DFT results

tetragonal Mg2SnSiN4 [I-42m, #121], at 8 GPa / DFT-r2SCAN / volume per atom: 11.5 A^3/atom
Sr3AlPO3 [P63/mmc] / DFT-r2SCAN / volume per atom: 21.6 A^3/atom
tetragonal CsSrH2F [P4/mmm, #123], +1% biaxial strain in the (001) plane / OFR2 / volume per atom: 22.1 A^3/atom
tetragonal CaMgS2 [P4/mmm, #123], +2.4% biaxial strain in the (001) plane / DFT-HSE06 / volume per atom: 21.3 A^3/atom
K2Mg2Si2O7 [P-31m] / PET-OMAD-S (machine-learned potential) / volume per atom: 11.3 A^3/atom
orthorhombic AlPS4 (aluminum thiophosphate) [P222, #16] / PET-OMAD-S+D3(BJ) (machine-learned potential) (remark: doubtful: it relaxed to a cell whose proportions differ from the given one's by over 8%) / volume per atom: 22.8 A^3/atom; vs experimental value: volume = 23.99 Å³/atom (diffraction)
InZn [Pmmn] / optB86b-vdW / volume per atom: 21.3 A^3/atom
tetragonal Cr2Zn [I4/mmm, #139] / PET-OMat-S (machine-learned potential) (remark: not the ground state) / volume per atom: 12.8 A^3/atom
trigonal Ta2Ti3VC3 [P3m1, #156] / r2SCAN+D3(BJ) / volume per atom: 12.8 A^3/atom
CuAuZnSnSe4 [I-4] / PET-MAD-S 1.6 (machine-learned potential) / volume per atom: 24.5 A^3/atom
trigonal In6NP2As3 [P3m1, #156], -2% biaxial strain in the (0001) plane / N12 / volume per atom: 24.1 A^3/atom
tetragonal SiO2 (silicon dioxide) [I41/amd, #141] / PET-OMAD-S (machine-learned potential) / volume per atom: 8.6 A^3/atom; vs experimental value: SiO2 (P3221): volume = 12.57 Å³/atom (diffraction)
tetragonal TiNbAu [P4/nmm, #129], +1.6% uniaxial strain along [100] / r2SCAN+rVV10 / volume per atom: 17.1 A^3/atom
monoclinic HgBeZn2S2Se2 [P2, #3] / r2SCAN-L / volume per atom: 21.3 A^3/atom
Ti2VSi2 [P4/mbm], +0.5% uniaxial strain along [110] / DFT-r2SCAN / volume per atom: 14.5 A^3/atom
BaAg2SiSe2S2 [Fmm2] / AM05 / volume per atom: 24.1 A^3/atom